Within GFN1-xTB (tight binding), open-framework Si (Si24) in Cmcm, #63 (at 6 GPa) is found to have a directionally averaged hole effective mass (harmonic mean) of 0.438 m_0. When Si (Fd-3m) at ambient pressure is measured, the hole mass is 0.537 m_e.

Within DFT-PBEsol, wurtzite BeSe (under biaxial strain of -1.5% in the (0001) plane) is found to have a cell length a of 3.565 Å, a unit cell dimension c of 6.003 Å, a D_calc of 4.423 g/cm^3, an average distance from each atom to its closest neighbor of 2.199 Å, a distance from beryllium to the closest atom in its first coordination shell of 2.199 Å and a distance from Be to its farthest first-shell neighbor of 2.228 Å. Experiment gives unstrained BeSe (sphalerite, F-43m) a density of 4.315 g/cm³.

Ba2OS in R-3m (+1% biaxial strain in the (0001) plane) was studied in PBE+D3(BJ), where its average volume per atom equals 27.3 Å^3/atom.

rhombohedral ordered GaAs₀.₆Sb₀.₄ in R3m, #160 was studied in DFT-PBE, where its cell length a equals 4.204 Å, its unit cell dimension c equals 51.47 Å, its D_calc equals 5.167 g/cm^3, its average distance from each atom to its closest neighbor equals 2.528 Å, its distance from arsenic to the closest atom in its first coordination shell equals 2.485 Å and its distance from As to its farthest first-shell neighbor equals 2.549 Å.

cubic PrTl₃ in Pm3̄m, #221 was studied in DFT-PBE (remark: not the ground state), where its average volume per atom equals 28.7 Å^3/atom. Experimentally, it has a volume of 26.83 Å³/atom (diffraction).

hexagonal MoNbS₄ in P6̄m2, #187 (keeping the MoReS₄ lattice) was studied in DFT (LDA), where its DOS near E_F (about ±0.2 eV) equals 0.412 states/eV per atom.

Within DFT-PBE, monoclinic Na₄GeCS₆ in Cm, #8 is found to have a D_calc of 2.090 g/cm^3, an average distance from each atom to its closest neighbor of 2.237 Å, a cell length a of 6.677 Å, a unit-cell parameter b of 11.41 Å, a unit cell dimension c of 7.697 Å and a β (conventional cell) of 91.58 °.

Within mBJ, ScPb2TaO6 in Amm2 is found to have a directionally averaged hole effective mass (harmonic mean) of 0.723 m_0.

h-BN in P6₃/mmc, #194 (under uniaxial strain of +1% in the [112̄0] direction) was studied in GW (G0W0 from PBE), where its calculated direct band gap equals 5.080 eV. Experiment gives BN (hexagonal layered, P63/mmc) a smallest direct gap of 6.36 eV (film, 300 K, photocurrent excitation spectroscopy).

Within DFT-r2SCAN, a 2D sheet of VReSe₄ is found to have a valence band maximum below the vacuum level of 5.35 eV.

Within rigid-ion Morse (force field), monoclinic Mg₄Zn₃O₇ in C2/m, #12 (C2/m-ordered, unlike-pair fraction 52%) is found to have an incompressibility of 177 GPa.

Within DFT-PBE, hexagonal Pb₂Zr₂P₃Cl₃ in P6̄m2, #187 is found to have an average volume per atom of 23.1 Å^3/atom.

Within DFT-r2SCAN, monoclinic CdMg₅Te₆ in C2, #5 (under uniaxial strain of -1% in the [010] direction) is found to have a directionally averaged hole effective mass (harmonic mean) of 0.510 m_0.

HgZnS2 in P3m1 (+0.8% uniaxial strain along [0001]) was studied in DFT-PBE, where its average volume per atom equals 23.5 Å^3/atom.

monoclinic In₂GeSiO₇ in Cm, #8 (under biaxial strain of +1.2% in the (001) plane) was studied in DFT-PBE (remark: doubtful), where its directionally averaged hole effective mass (harmonic mean) equals 1.611 m_0.

Within DFT-r2SCAN, HfWO4 in C2/m is found to have a calculated E_g of 0.00 eV.

B2 NaI was studied in TPSS, where its average volume per atom equals 33.2 Å^3/atom. In the lab, NaI (Fm-3m) shows a volume of 33.90 Å³/atom (diffraction).

Within rev-vdW-DF2, PtPdSe2S2 in P-1 (-1% uniaxial strain along [001]) (remark: doubtful: the gap is so narrow that the bands may be inverted) is found to have a directionally averaged hole effective mass (harmonic mean) of 0.653 m_0.

Within PET-OMat-S+D3(BJ) (machine-learned potential), tetragonal K₂PdCl₄ in P4/mmm, #123 is found to have an average volume per atom of 28.6 Å^3/atom. Measurements on it find a volume of 28.77 Å³/atom (diffraction).

A 2D sheet of ZrHfSe₂Te₂ was studied in DFT-r2SCAN, where its work function equals 4.87 eV.

rock-salt BaTe in Fm3̄m, #225 was studied in DFT-r2SCAN, where its calculated E_g equals 2.00 eV.

Within PBE+U, monoclinic Cd₂Cr₄O₉F₂ in C2/m, #12 is found to have a net magnetic moment μ of 0.47 μB per atom.

Within Tersoff (force field), trigonal GeSi₅ in P3m1, #156 (under uniaxial strain of -1% in the [0001] direction) is found to have an average volume per atom of 20.3 Å^3/atom.

Within DFT-PBEsol, tetragonal WGeSi in I4mm, #107 (under biaxial strain of +1.5% in the (001) plane) is found to have a DOS near E_F (about ±0.2 eV) of 0.144 states/eV per atom, a strain energy per atom of 9.098 meV/atom and a ⟨σ_∥⟩ (tension positive) of 6.786 GPa.